Calculated properties

formula, space group, case, method, remark, result, expt.
Ga2 Se1 Te1, P6_3mc, "neutral interstitial Cu atom (Cu(i)), supercell size: 72 atoms", r2SCAN+D3(BJ)-ATM, -, computed width of the largest electronic gap close to E_F 0.859 eV; computed electronic gap between occupied and empty levels 0.000 eV, "GaTe0.5Se0.5 (alloy, monoclinic, C2/m): band gap = 1.8 eV (nanostructure, photoluminescence)"
Ca1 Pt1 Si3, I4mm, "Ca-site Ba (Ba(Ca)), 1 out of 5", rev-vdW-DF2, doubtful: it includes the strain energy of another functional's geometry, substitution energy 0.1 eV, -
Au1 Cu3 Sn4(10-10) surface, P-3m1, 7.2 Å thick, DFT (PBEsol), -, electronic DOS in a window of about ±0.2 eV centered on the Fermi energy 0.526 states/eV per atom, -
Si6 Ti1 W1 Zr1, P2, -, r2SCAN meta-GGA, -, lattice parameter a 4.777 angstrom; cell parameter along the b axis 6.586 angstrom; c 4.779 angstrom, -
Cd1 S2 Zn1(11-20) surface, P3m1, 3.9 Å thick, PBE+D4, doubtful: it includes the strain energy of another functional's geometry, E_surf 0.5 J m-2, -
CoAg, P-6m2, "(11-20) surface, 9.3 Å film", DFT-LDA, doubtful, spin polarization P close to the Fermi level -68.34 %, -
Ag5 O6 Pb2, P-31m, "Ag-site Au (Au(Ag)) (3-fold site), 1 out of 10", PET-OMAD-S (machine-learned potential), -, substitution energy 0.9 eV, -
PdZn, -, "(101) film, about 9 Å thick, with Au for the outermost Zn", DFT (PBE), -, electron work function 5.2 eV, -
Y2Sc2AlInN6, Cm, -, DFT (PBEsol), -, cell volume per atom 12 A^3/atom, -
Se4 Sn1 Zr1, C2/m, -, PBE+D3(BJ), -, ΔH_f -0.8 eV per atom, -
C3 Pb1 Si2, P6_3mc, "neutral Pb vacancy (V(Pb)), supercell size: 36 atoms", AM05, "doubtful: the moment doesn't fit the electron count, so bands are partly filled on this k-mesh", net spin magnetic moment per cell 0.880 Bohr magnetons; highest spin magnetic moment among all atomic sites 0.300 Bohr magnetons, -
Al2 As3 Ga1, Imm2, -, GFN1-xTB (tight binding), -, cell volume per atom 22 A^3/atom, -
Bi1 Ge2 Sc1 Se1 Te4, Cm, -, DFT (PBE), -, computed bandgap 0.6 eV, -
Se1 Sn1 Te1, P3m1, "2D sheet, thickness of 2 layers", PBE+D3(BJ), -, electronic DOS in a window of about ±0.2 eV centered on the Fermi energy 0.314 states/eV per atom, -
Al3 As1 P2, Cm, -, GFN1-xTB (tight binding), -, cell volume per atom 21 A^3/atom, -
paralaurionite (HPbOCl), -, "2D sheet, thickness of 2 layers", PBE0@PBE, -, electron affinity 2.4 eV, -
hexagonal-diamond Ge, P63/mmc, "(10-11) surface, 14.0 Å film, hydrogen-capped", DFT-LDA, -, electron affinity 3.5 eV, -
Al2 Ru1, I4/mmm, "Ru-site Cu (Cu(Ru)), 1 out of 9", DFT (PBE), -, substitution energy 1.8 eV, -
Hf1 O6 Pb2 Ru1, P4/mmm, -, DFT (PBE), -, spin polarization P close to the Fermi level -45.36 %, -
Ag2 Ge1 Mg1 Te4, C2, -, DFT (PBE), -, computed bandgap 0.3 eV, -
F1 Hf1 N1, F-43m, "Hf-site Y (Y(Hf)), 1 out of 16", DFT (PBEsol), -, lattice parameter a 5.147 angstrom; avg. dopant–NN distance (8 neighbors) 2.311 angstrom; change in cell volume per atom 1.224 %, -
antifluorite lithium sulphide(111) surface, Fm-3m, 13.1 Å thick, DFT-LDA, -, electron affinity 1.4 eV, -
C1 N2 Nb2 Ta1, Immm, -, DFT (PBEsol), -, electronic DOS in a window of about ±0.4 eV centered on the Fermi energy 0.414 states/eV per atom, -
Al1 B3 N4, -, 2D sheet, PBE+D3, doubtful: the cell and its end members may not have kept one structure, mixing energy relative to isostructural BN and AlN sheets 262.8 meV atom⁻¹, -